With SCAN, we obtain for monoclinic ordered Ta0.6Nb0.4C (space group C2/m, no. 12) (biaxially strained by +2.4% in the (001) plane) a density of states within about 0.2 eV of the Fermi level of 0.328 states/eV per atom.

With PET-MAD-S 1.6 (machine-learned potential), we obtain for LaScS3 (space group Pnma) (-2.25% biaxial strain in the (010) plane) an energy relative to the unstrained cell of 10.30 meV/atom and a mean in-plane stress, positive in tension of -3.258 GPa.

Calculations on rhombohedral ordered Sn0.2Si0.3Ge0.5 (space group R3m, no. 160) with GFN1-xTB (tight binding) yield a lowest optical phonon at the zone centre (negative if imaginary) of 27.72 cm⁻¹.

Calculations on trigonal ordered Hf0.5Ti0.5S2 (space group P-3m1, no. 164) (+2% equibiaxial strain in (0001), other strain components zero) with PBE+D3(BJ) yield an energy relative to the unstrained cell of 7.553 meV/atom and a mean in-plane stress, positive in tension of 3.234 GPa.

With DFT (PBEsol), we obtain for orthorhombic CuMgPI (space group Pmm2, no. 25) a density of states within about 0.2 eV of the Fermi level of 0.505 states/eV per atom and a mean Fermi velocity of 3.427 10⁵ m/s.

Calculations on WMoSe4 (space group P-6m2) (+3% biaxial strain in the (0001) plane) with PBE+D3(BJ) yield an energy relative to the unstrained cell of 23.14 meV/atom and a mean in-plane stress, positive in tension of 6.133 GPa.

Calculations on cubic AlRuMnTa (space group F-43m, no. 216) (biaxially strained by -1.5% in the (001) plane) with DFT (r2SCAN) yield a net moment of 0.2 μB per atom.

In the lab, unstrained Si (Fd-3m) shows a volume of 20.02 Å³/atom (300 K, diffraction). With DFT (PBEsol), we obtain for 2H-silicon (biaxially strained by -1.5% in the (0001) plane) a volume of 20 Å³ per atom.

As measured, GeTe (R3m) has a longitudinal speed of sound of 3.3 km/s (polycrystal, resonant ultrasound spectroscopy), a transverse speed of sound of 1.8 km/s (polycrystal, resonant ultrasound spectroscopy) and a Debye temperature of 166 K (calorimetric, low-temperature limit). As measured, GeTe (rhombohedral, R3m) has a Poisson's ratio of 0.25 (ceramic, 300 K, derived from ultrasonic sound velocities). Calculations on cubic GeTe (space group Fm-3m) with DFT (PBE) yield a Poisson's ratio (Hill average) of 0.167, a longitudinal speed of sound in a polycrystal of 4.140 km/s, a transverse speed of sound in a polycrystal of 2.617 km/s and an elastic Debye temperature of 283.5 K.

With DFT (PBEsol), we obtain for rhombohedral ordered AlP0.2As0.8 (space group R3m, no. 160) a bulk modulus of 75 GPa.

With DFT (r2SCAN), we obtain for rhombohedral LaAlO3 (space group R-3c) (+2.25% uniaxial strain along [11-20]) (remark: doubtful) a hole mass (harmonic mean over directions) of 1.588 m_e.

With DFT (PBE), we obtain for monoclinic WGeSiO6 (space group P2, no. 3) (-1.5% axial strain in the [001] direction) an energy relative to the unstrained cell of 0.531 meV/atom and a uniaxial stress, positive in tension of -0.530 GPa.

Calculations on HfWTe8 (space group P422) with revPBE yield a density of states within about 0.2 eV of the Fermi level of 0.273 states/eV per atom.

With DFT (r2SCAN), we obtain for trigonal Ni2CoFe (space group P-3m1, no. 164) a net moment of 1.5 μB per atom.

Calculations on orthorhombic ordered Hf0.25Zr0.75O2 (space group Pmm2, no. 25) (-3% equibiaxial strain in (001), other strain components zero) with MACE-MPA-0+D3(BJ) (machine-learned potential) yield an energy relative to the unstrained cell of 39.78 meV/atom and a mean in-plane stress, positive in tension of -19.91 GPa.

In the lab, unstrained SiO2 (P42/mnm) shows a highest zone-centre phonon of 966.2 cm⁻¹ (Raman). Calculations on orthorhombic tridymite (silica) (space group C2221, no. 20) (biaxially strained by -2.4% in the (001) plane) with DFT (PBE) (remark: without LO-TO splitting) yield a top optical phonon of 1223 cm⁻¹.